First-principles data

[rev-vdW-DF2] WMo2SSe5 [Cm]: calculated energy band gap = 0.85 eV
[HISS] V3Al [#223], Ge at the Al position, 25% Ge-doped: density of states within about 0.4 eV of the Fermi energy = 0.473 states/eV per atom, spin polarisation near the Fermi level = -33.16 %, total magnetic moment per cell = 7.62 μB, largest atomic spin magnetic moment = 0.510 μB
[PET-OMAD-S (machine-learned potential)] ZrTi6SnSi3 [#160]: formation enthalpy = -0.67 eV per atom
[AM05] Mg3Cd2HgTe6 [#8], neutral Te monovacancy (site 5 of 6), 36-atom supercell, elemental reference states (remark: doubtful: it includes the strain energy of another functional's geometry): defect formation enthalpy ΔHf = 2.24 eV
[SCAN+rVV10] ordered Sc0.5Al0.5N (101) surface [#129], 11.5 Å thick film: calculated energy band gap = 0.36 eV
[PBEsol] Ca5Ag [#12]: compression modulus = 21 GPa
[rMS-RPBEl] CoCrAs2 (100) surface [#31], 3.5 Å thick film: work function Φ = 4.94 eV
[PBEsol] MnP-type palladium monogermanide [#62]: cell volume per atom = 15.8 Å³/atom; vs experiment: volume = 15.75 Å³/atom (diffraction)
[r2SCAN+SOC] ScZrRh6 [#123]: density of states within about 0.4 eV of the Fermi energy = 0.863 states/eV per atom
[TM] La8SnBi3Te4 [#166], neutral Te monovacancy (site 2 of 2), 32-atom supercell: density of states within about 0.4 eV of the Fermi energy = 0.507 states/eV per atom
[r2SCAN] TaW3Mo8 (001) surface [#71], 4.7 Å thick film: surface energy σ = 3.78 J m⁻²
[r2SCAN] YSc2In3N6 [#47], Si at the N position (next to 4 In and 2 Sc), 1/24 substitution: cell length a = 3.305 Å, b = 4.766 Å, unit-cell edge length c = 9.922 Å, average bond length at the dopant site (6 nearest neighbors) = 2.547 Å, relative change in mean atomic volume = 3.455 %